Computed values

CaAu3Ni2 (P6/mmm)
functional: r²SCAN
formation enthalpy: -0.2 eV atom⁻¹

tetragonal In2Ni5Pb (I4/mmm)
functional: PET-OMat-S (machine-learned potential)
remark: without LO-TO splitting
highest-frequency Γ mode without LO–TO splitting: 233 cm^-1

monoclinic F11O5Sb7 (C2), external pressure of 2.5 GPa
functional: GGA-PBEsol
remark: doubtful
hole eff. mass (directional harmonic avg.): 3.948 m_e

EuAgTeF (P4/nmm), +3% uniaxial strain along [110]
functional: PBEsol+SOC
maximum spin magnetic moment on a single atom: 6.608 Bohr magnetons
maximum magnitude of the site-projected orbital moment: 0.091 Bohr magnetons

monoclinic As2Ca4CdMgP2 (Cm), (001) plane strained biaxially by +1%, remaining dimensions unchanged
functional: HSE
calculated direct band gap: 2.025 eV
E_strain: 1.833 meV per atom
average in-plane normal stress (+ tensile, − compressive): 1.290 GPa

triclinic AlAs2Ga3PSb (P1)
functional: DFT-LDA
calculated direct band gap: 0.539 eV

MoPd7 (I4/mmm)
functional: MEAM (force field)
atomic volume: 15 Å³ per atom

orthorhombic Fe3Ni7PdPt (Pmmm)
functional: r²SCAN
electronic density of states near the Fermi level (within about 0.4 eV): 0.689 states/eV per atom
degree of spin polarisation around EF: -55.44 %
maximum spin magnetic moment on a single atom: 3.292 Bohr magnetons

antiperovskite GeOSr3 (Pnma), (001) plane strained biaxially by +1.5%, remaining dimensions unchanged
functional: r²SCAN
hole eff. mass (directional harmonic avg.): 0.227 m_e
E_strain: 3.723 meV per atom
average in-plane normal stress (+ tensile, − compressive): 1.592 GPa

tetragonal BaGeHgSr (P42/mmc)
functional: r²SCAN
density: 6.415 g/cm³
mean nearest-neighbour distance: 3.473 Å

tetragonal NiRu2Si2Sn (P4/mmm)
functional: GGA-PBEsol
lowest zone-centre optic mode frequency (negative when imaginary): 69.17 cm^-1

monoclinic Ge2I6Mg (C2/m)
functional: MS-PBEl
hole eff. mass (directional harmonic avg.): 0.934 m_e

monoclinic SSeSn3Te (Cm)
functional: MACE-MPA-0 (machine-learned potential)
lowest zone-centre optic mode frequency (negative when imaginary): 31.81 cm^-1

Ba3Sn2Ge2 (Immm)
functional: PET-OMat-S (machine-learned potential)
Hill shear modulus: 11.89 GPa
isotropic Young's modulus in the Voigt–Reuss–Hill (VRH) scheme: 31.38 GPa
ν_VRH: 0.320
polycrystalline longitudinal sound velocity: 2.896 km/s
transverse elastic wave velocity in the polycrystal: 1.490 km/s
Debye characteristic temperature from elastic data: 151.6 K

rhombohedral CTa2Zn2 (R-3m)
functional: r²SCAN
remark: doubtful: two programs disagree under PBEsol
c-axis length: 27.44 Å

La2Cu2AlInGa4 (Pmm2), on the lattice of La2Au2AlInGa4
functional: GGA-PBEsol
bulk modulus K: 60 GPa

orthorhombic CdPb2SnTe4 (Cmmm)
functional: r²SCAN
atomic volume: 33 Å³ per atom

tetragonal Al2CoNi5 (I4/mmm)
functional: EAM (force field)
single-crystal elastic constant C44: 64.32 GPa
ν_VRH: 0.337
polycrystalline longitudinal sound velocity: 4.991 km/s
transverse elastic wave velocity in the polycrystal: 2.474 km/s
Debye characteristic temperature from elastic data: 359.4 K

monoclinic Br4CrLi2 (C2/m), +0.8% biaxial strain parallel to (010)
functional: GGA-PBEsol
magnetic moment: 0.0 μB/atom

cubic MgO2Sc6Zn (Fm-3m), +0.8% biaxial strain parallel to (110)
functional: rev-vdW-DF2
electronic density of states near the Fermi level (within about 0.2 eV): 0.487 states/eV per atom

Sc2RuNi (P4/mmm)
functional: HSE
electronic density of states near the Fermi level (within about 0.2 eV): 0.309 states/eV per atom
average band velocity magnitude at EF: 5.574 10⁵ m/s
Hill shear modulus: 67.55 GPa
isotropic Young's modulus in the Voigt–Reuss–Hill (VRH) scheme: 173.1 GPa
single-crystal elastic constant C11: 259.2 GPa
single-crystal elastic constant C12: 77.06 GPa

hexagonal SmZn5 (P6/mmm)
functional: GGA-PBEsol
magnetic moment: 1.0 μB/atom

orthorhombic B2GaIn4N7 (Imm2)
functional: GGA-PBEsol
remark: doubtful: the gap is so narrow that the bands may be inverted
CBM effective mass: 0.11 m_e

rhombohedral La4O12Ti3 (R-3)
functional: PBE0
calculated bandgap energy: 5.4 eV
experiment: band gap 3.95 eV (powder, diffuse reflectance onset)